Calculated properties

α-sodium metavanadate | r²SCAN | V/N: 14 Å³/atom [experiment: NaVO3 (Cc): volume 13.74 Å³/atom (diffraction)]